According to PET-OMat-S (machine-learned potential), TiZn₂ (I4/mmm, tetragonal) has an elastic-constant Debye temperature TD of 368.6 K.
According to PET-MAD-S 1.6 (machine-learned potential), B₇N₄P₃ (R3m, rhombohedral) (+0.75% (0001) biaxial strain) has an E_strain of 1.547 meV/atom and an average in-plane normal stress (+ tensile, − compressive) of 3.840 GPa.
At the DFT-PBE level, In₂NiAg (F4̄3m, cubic) shows a theoretical density of 8.778 g/cm3, a mean nearest-neighbor separation of 2.898 Å, an a of 6.693 Å and an In-site bond length averaged over the 8 nearest neighbours of 2.898 Å.
At the DFT-PBE level, chalcopyrite CuInS₂ (remark: doubtful: it includes the strain energy of another functional's geometry) shows a formation energy per atom of -0.48 eV per atom. Measurements on CuInS2 (I-42d) find a formation enthalpy of -221.7 kJ/mol.
According to DFT (LDA), ordered In₀.₅Ga₁.₅O₃ (R3, rhombohedral) (+3% (0001) biaxial strain) has an a of 5.243 Å, a lattice parameter c of 13.22 Å, a theoretical density of 6.646 g/cm3, a mean nearest-neighbor separation of 1.970 Å, a min. In–1NN distance of 2.103 Å and a longest In bond length in the first coordination shell of 2.270 Å.
At the DFT-PBE level, NiAl (R3̄m, rhombohedral) shows a theoretical density of 5.449 g/cm3, a mean nearest-neighbor separation of 2.441 Å, an a of 2.737 Å, a lattice parameter c of 24.14 Å and a Ni-site bond length averaged over the 12 nearest neighbours of 2.612 Å. In experiments on NiAl (B2, Pm-3m), the density is 5.9 g/cm³ (approximate).
According to DFT-PBEsol, γ2′-AuCd has an a of 4.761 Å, a b lattice parameter of 3.064 Å, a theoretical density of 14.08 g/cm3, a mean nearest-neighbor separation of 2.902 Å and a shortest distance between gold and a neighbouring atom of 2.902 Å. Experiment gives it a = 4.764, b = 3.154, c = 4.864 Å (diffraction, on the paper's own axes). Experiment gives AuCd (trigonal, P31m) a density of 14.02 g/cm³ (298 K, X-ray density, X-ray diffraction).
At the DFT-PBEsol level, HfTi3N2 (Amm2) (-0.5% uniaxial strain along [010]) shows a longest N bond length in the first coordination shell of 2.196 Å and an average strain perpendicular to the loading direction of 0.098 %.
At the WC level, MgNi₄S₆ (R3̄, rhombohedral) (remark: doubtful: it includes the strain energy of another functional's geometry) shows a formation energy per atom of -0.49 eV per atom.
At the DFT-PBEsol level, SnGe₂SiO₈ (Immm, orthorhombic) shows a harmonic average of the effective mass of holes over crystal directions of 1.314 m0.
According to PET-MAD-S 1.6 (machine-learned potential), MgSnGe₂N₄ (Cm, monoclinic) has a lowest q = 0 optical phonon frequency ν_opt (minus sign if imaginary) of -100.9 cm⁻¹.
According to DFT-PBE, NaNi₃B (P6/mmm, hexagonal) has a volume of 11.6 Å^3/atom.
According to DFT (LDA), SrRuO₃ (Cmcm, orthorhombic) has a DOS near EF (about ±0.2 eV) of 0.635 states/eV per atom.
According to PET-MAD-S 1.6 (machine-learned potential), beta-Sn₃N₄ (+1% (0001) biaxial strain) has a volume of 17.0 Å^3/atom.
According to DFT-PBE, ordered Zn₀.₅Cd₀.₅Te (R3m, rhombohedral) (+2.25% (0001) biaxial strain) has a computed band gap Eg of 0.60 eV.
According to PET-OMat-S (machine-learned potential), Li₂FeCuO₄ (I4̄m2, tetragonal) has a lowest q = 0 optical phonon frequency ν_opt (minus sign if imaginary) of 179.0 cm⁻¹.